First-principles data

CsKHCl in P4mm, Se-for-Cl substitution, 1/8 substitution / r²SCAN+D3(BJ) (remark: doubtful: it includes the strain energy of another functional's geometry) / substitutional energy: 3.3 eV
SrAg2Ge2 in I4/mmm, Ba substituting for Sr, 1 in 5 / WC (remark: doubtful: it includes the strain energy of another functional's geometry) / substitutional energy: 0.1 eV
Ga2Al3Sb5 in Imm2, (100) surface, 6.5 Å film / HSE06 hybrid DFT / ionization energy: 5.2 eV
HgTiN2(11-20) in P3m1, 3.4 Å slab / AM05 / ionization energy: 4.2 eV
In2Al3As4Sb in Cm / DFT (PBE) / a-axis lattice constant: 7.368 Å / unit cell dimension b: 4.254 Å / lattice parameter c: 17.51 Å
Ge2Si3 in Cm / DFT (PBEsol) (remark: doubtful) / calculated largest spacing between adjacent energy levels near the Fermi level: 0.377 eV / calculated energy separation between the highest filled and lowest empty states: 0.377 eV
K4BrCl3 in Im-3m / DFT (PBEsol) / mean atomic volume: 27 Å3/atom
HfSiC2 in P3m1, P substituting for C (site 3 of 6), 16.7% P / r2SCAN meta-GGA (remark: doubtful) / cell spin magnetic moment: 0.086 μB / largest local magnetic moment (spin contribution): 0.038 μB
NbNO in I41md / DFT (PBE) / calculated bandgap energy: 1.1 eV; vs experiment: NbNO (P21/c): optical gap = 2.1 eV (at an unstated temperature, on a film)
TaNbC2 in P4/mmm / PBE+SOC / DOS within ~0.2 eV of EF: 0.338 states/eV per atom / ⟨vF⟩: 8.529 10⁵ m/s
W3MoSi8 in Immm, (010) surface, 3.9 Å film / r2SCAN meta-GGA / DOS within ~0.2 eV of EF: 0.996 states/eV per atom
rorisite (CaFCl) in P4/nmm / r2SCAN meta-GGA / C44: 33.28 GPa / Hill-averaged Poisson ratio: 0.280 / longitudinal wave velocity of the polycrystalline aggregate: 5.555 km s⁻¹ / transverse sound velocity vt of the polycrystalline aggregate: 3.069 km s⁻¹ / ΘD (elastic): 394.9 K